Pt₂Ge (P6₃/mmc) / DFT (PBEsol) (remark: doubtful) / E_form -0.24 eV per atom
Zr5CuSn3 (P63/mcm) / DFT (PBEsol) / E_form -0.62 eV per atom
CaPbRu₂O₆ (I4̄2m) / DFT (PBE) / E_form -1.37 eV per atom
PbCaHfSnO6 (F-43m) / SevenNet-0 (machine-learned potential) / E_form -2.36 eV per atom
Y2CuO4 (I4/mmm) / DFT (LDA) (remark: doubtful: it includes the strain energy of another functional's geometry) / E_form -3.20 eV per atom
Mg2ZnCu3 (R-3m) / DFT (PBE) / E_form -0.16 eV per atom
Ir₂RhAl₃ (P4/mmm) / DFT (r2SCAN) / E_form -1.10 eV per atom
B2 CoFe (Pm3̄m) / MACE-MPA-0 (machine-learned potential) / E_form -0.06 eV per atom
InSbSTe₂ (R3m) / PBE+D3(BJ) / E_form -0.27 eV per atom
Ge₃TiO₈ (C2/m) / DFT (r2SCAN) / E_form -2.22 eV per atom
ScBN₂ (P4/mmm) / PET-OMAD-S (machine-learned potential) / E_form -0.11 eV per atom
FeCoNi₂ (Pmmm) / SevenNet-0 (machine-learned potential) / E_form -0.01 eV per atom
BaCaHf₂O₆ (Pmm2) / DFT (PBEsol) / E_form -3.43 eV per atom
ZrTaN₂ (P4/mmm) / DFT (PBE) / E_form -1.30 eV per atom
zincblende Si₀.₅Ge₀.₅ / PW91 / E_form 0.03 eV per atom
MgHfSi (P6₃/mmc) / WC / E_form -0.19 eV per atom
ZrMoCS (P-6m2), P-6m2 order with 0% unlike pairs / DFT (PBE) (remark: doubtful: it includes the strain energy of another functional's geometry) / E_form -0.78 eV per atom
rocksalt MgSe / DFT (PBE) / E_form -1.24 eV per atom; vs experiment: formation enthalpy -272.3 kJ/mol (rocksalt, 298 K)
PtGe (P2₁3) / LAK (remark: doubtful: it includes the strain energy of another functional's geometry) / E_form -0.22 eV per atom; vs experiment: PtGe (Pnma): formation enthalpy -90.79 kJ/mol (direct synthesis calorimetry)
Ge₂SiN₄ (Pm) / DFT (PBE) (remark: doubtful: it includes the strain energy of another functional's geometry) / E_form -0.37 eV per atom
Ga₂AlAs₃ (Cm) / DFT (PBE) / E_form -0.38 eV per atom
quartz (SiO₂) (P3₂21) / revPBE / E_form -2.68 eV per atom; vs experiment: formation enthalpy -910.9 kJ/mol (298 K, Kubaschewski thermochemical tables)
ScGa₂AlO₆ (P4/mmm) / DFT (PBEsol) / E_form -1.57 eV per atom
HfNb₅CN₅ (P4mm) / PET-OMat-S (machine-learned potential) / E_form -1.05 eV per atom
InB2N2Sb (Cm) / PET-OMAD-S (machine-learned potential) / E_form 0.12 eV per atom
KNa₂AgO₂ (I4mm) / MACE-MPA-0 (machine-learned potential) / E_form -1.09 eV per atom
BaPbTi₂O₆ (Pm) / DFT (PBEsol) / E_form -2.81 eV per atom
Li2V3InO8 (C2/m) / PBE+U / E_form -2.37 eV per atom
Ru₆PtNiSi₄ (Pm) / DFT (PBE) / E_form -0.42 eV per atom
Ta2TiVSi4 (P2/m) / DFT (PBEsol) / E_form -0.18 eV per atom
HfMo₃N₄ (P4/mmm) / SevenNet-l3i5 (machine-learned potential) / E_form -0.51 eV per atom
In4N3Sb (Pmm2) / r2SCAN+D3(BJ) (remark: doubtful: it includes the strain energy of another functional's geometry) / E_form 0.04 eV per atom